Calculated properties

[EAM (force field)] intermetallic AgCuAl2 [R3m], +1% biaxial strain in the (11-20) plane: volume = 16 Å³ per atom
[DFT-r2SCAN] Li2TaNbO6 (lithium tantalum niobium oxide) [R3]: volume = 11 Å³ per atom
[PBE+D3(BJ)] Hf2S3Se [P3m1], +1.5% biaxial strain in the (0001) plane: volume = 23 Å³ per atom
[PBE+D3(BJ)] CdSSeZn [P3m1]: volume = 24 Å³ per atom
[DFT (LDA)] KTlI2 (potassium thallium iodide) [P-3m1]: volume = 39 Å³ per atom
[PET-OMat-S (machine-learned potential)] Mg8SSe4Te3 [P3m1]: volume = 29 Å³ per atom
[SevenNet-0 (machine-learned potential)] CuF4Sb [Cmmm], at 8 GPa (remark: doubtful: it relaxed to a cell whose proportions differ from the given one's by over 8%): volume = 14 Å³ per atom
[rVV10] CdO (cadmium oxide) [P4/nmm]: volume = 15 Å³ per atom; vs measured: CdO (Fm-3m): volume = 12.94 Å³/atom (diffraction)
[DFT-PBEsol] GeHfS8SiSn [P2]: volume = 20 Å³ per atom
[DFT-PBE] GaAlP2 [P3m1], at 0.5 GPa: volume = 21 Å³ per atom
[DFT-PBE] GaAl2As3 (gallium aluminum arsenide) [I-4m2]: volume = 24 Å³ per atom
[DFT-PBE] BaSrHf2O6 [P4/nbm]: volume = 14 Å³ per atom
[PET-MAD-S 1.6 (machine-learned potential)] WTeO6 [P4/mmm], at 3 GPa: volume = 13 Å³ per atom
[DFT (LDA)] Ge4Pb2SiSn [Amm2]: volume = 26 Å³ per atom
[DFT-PBE] intermetallic RuCoAl2 [P4/mmm]: volume = 13 Å³ per atom
[DFT (LDA)] Ga2SSe [P-6m2], at 1 GPa: volume = 21 Å³ per atom
[GFN1-xTB (tight binding)] 2H-SSeW: volume = 18 Å³ per atom
[DFT-r2SCAN] Zr2Nb2MoC5 [R-3m], +3% biaxial strain in the (11-20) plane: volume = 12 Å³ per atom
[DFT-PBEsol] Pt2Ag2AlAs (platinum silver aluminum arsenide) [P4mm], +1% biaxial strain in the (100) plane: volume = 17 Å³ per atom
[DFT-PBEsol] intermetallic Co2Mg11 [I-43m]: volume = 19 Å³ per atom
[DFT-PBEsol] CsCl-type HgMn [Pm-3m], +1% uniaxial strain along [001]: volume = 17 Å³ per atom; vs measured: unstrained HgMn (Pm-3m): volume = 18.21 Å³/atom (diffraction)
[DFT-r2SCAN] MoNSiZr [R3m]: volume = 14 Å³ per atom
[rigid-ion Morse (force field)] cubic BaO3Sn, +1% biaxial strain in the (111) plane: volume = 14 Å³ per atom; vs measured: unstrained BaO3Sn (Pm-3m): volume = 13.87 Å³/atom (diffraction)
[DFT-PBEsol] GaInNSb [Pmc21], +2% uniaxial strain along [001]: volume = 21 Å³ per atom
[r²SCAN+rVV10] rutile-type CoF2, -1.6% biaxial strain in the (001) plane: volume = 11 Å³ per atom; vs measured: unstrained CoF2 (P42/mnm): volume = 11.69 Å³/atom (diffraction)
[SevenNet-0 (machine-learned potential)] AgInAu2Sn [P3m1], at 6 GPa: volume = 21 Å³ per atom
[DFT-PBEsol] Co [Fd-3m]: volume = 11 Å³ per atom; vs measured: Co (Fm-3m): volume = 11.17 Å³/atom (diffraction)
[MACE-MPA-0 (machine-learned potential)] beta-Lu2O7Si2, +1% biaxial strain in the (010) plane: volume = 13 Å³ per atom; vs measured: unstrained Lu2O7Si2 (C2/m): volume = 12.51 Å³/atom (293 K, diffraction)
[MACE-MPA-0 (machine-learned potential)] KBiZr2O6 [P4/mmm]: volume = 15 Å³ per atom
[PET-MAD-S 1.6 (machine-learned potential)] InGaSb2 [P3m1]: volume = 32 Å³ per atom
[PET-OMAD-S (machine-learned potential)] Au3La [P4/mmm]: volume = 22 Å³ per atom
[MACE-MPA-0 (machine-learned potential)] Sr2TiRuO6 (strontium titanium ruthenium oxide) [I4/m]: volume = 12 Å³ per atom